DFT-PBE gives rhombohedral SrHfCO (11-20) [R3m] (3.4 Å film) an average nearest-neighbor distance of 2.158 angstrom, a slab thickness d between the centres of the outermost atoms of 2.122 angstrom and a closest atom–atom distance of 2.028 angstrom.
HSE06@PBE gives a neutral vacant S site (site 2 of 4) in trigonal Zn<sub>6</sub>S<sub>4</sub>SeTe [P3m1] (36-atom cell) a calculated largest spacing between adjacent energy levels near the Fermi level of 1.096 eV and a calculated electronic gap between occupied and empty levels of 1.096 eV.
WC predicts that neutral interstitial C in trigonal NbS [P-3m1] (36-atom cell, Nb-rich) (remark: doubtful: it includes the strain energy of another functional's geometry) has a formation enthalpy of 2.72 eV.
vdW-DF2 predicts that a neutral vacant Ru site in marcasite-type RuP<sub>2</sub> [Pnnm] (24-atom cell, Ru-rich) (remark: doubtful: it includes the strain energy of another functional's geometry) has a formation enthalpy of 3.11 eV.
hybrid DFT (HSE06) gives a freestanding sheet of MgFeClI<sub>2</sub>Br (remark: doubtful) a calculated band gap of 2.49 eV.
hybrid DFT (HSE06) predicts that Nb on the Mo site in a sheet of MoS<sub>2</sub> (1 in 12) has a calculated largest spacing between adjacent energy levels near the Fermi level of 1.463 eV, a calculated electronic gap between occupied and empty levels of 0.341 eV and a largest local magnetic moment (spin contribution) of 0.099 μ_B.
DFT (r2SCAN) predicts that orthorhombic AgTaS<sub>3</sub> (110) [Cmcm] (9.7 Å film) has a calculated band gap of 0.48 eV.
vdW-DF-cx gives orthorhombic NiSi (001) [Pnma] (11.1 Å film) (remark: doubtful: it includes the strain energy of another functional's geometry) a surface energy γ of 2.32 J/m^2.
DFT (r2SCAN) gives Ga on the Si site in monoclinic GeSi<sub>2</sub>O<sub>6</sub> [C2] (25% Ga) a calculated largest spacing between adjacent energy levels near the Fermi level of 4.806 eV and a calculated electronic gap between occupied and empty levels of 0.093 eV.
PBE+D3(BJ) predicts that a freestanding sheet of monoclinic Sb<sub>4</sub>SSe<sub>2</sub>Te<sub>3</sub> [Cm] (1 layer) (remark: doubtful) has an ionization energy of 4.84 eV.
r2SCAN+rVV10 gives hexagonal La<sub>5</sub>Sn<sub>3</sub>Cl [P6<sub>3</sub>/mcm] a density of electronic states g(E) within roughly 0.4 eV on either side of the Fermi level of 0.729 states/eV per atom.
DFT (r2SCAN) gives monoclinic Pb<sub>10</sub>ZnCdTe<sub>12</sub> [C2/m] (remark: doubtful: the cell and its end members may not have kept one structure) a mixing energy relative to Pb<sub>5</sub>ZnTe<sub>6</sub> and Pb<sub>5</sub>CdTe<sub>6</sub> in the C2/m structure of 0.112 meV/atom.
WC predicts that rhombohedral ZnInAlO<sub>4</sub> (11-20) [R3m] (6.6 Å film) (remark: doubtful: it includes the strain energy of another functional's geometry) has a surface energy γ of 1.33 J/m^2.
In experiments on In3AlP4 (alloy, P63mc), the band gap is 2.05 eV (nanostructure, 300 K, cathodoluminescence). PBEsol+D3 predicts that trigonal In<sub>3</sub>AlP<sub>4</sub> (11-20) [P3m1] (4.1 Å film) has a calculated band gap of 2.02 eV.
DFT-PBE gives rhombohedral LaY (10-10) [R-3m] (7.4 Å film) a density of electronic states g(E) within roughly 0.2 eV on either side of the Fermi level of 1.978 states/eV per atom.
DFT-PBEsol gives Mg on the Na site in cubic NaBaSrO<sub>6</sub>Cl [F-43m] (1 in 4) (remark: doubtful) a net magnetic moment of the simulation cell (spin only) of 0.402 μ_B and a largest local magnetic moment (spin contribution) of 0.020 μ_B.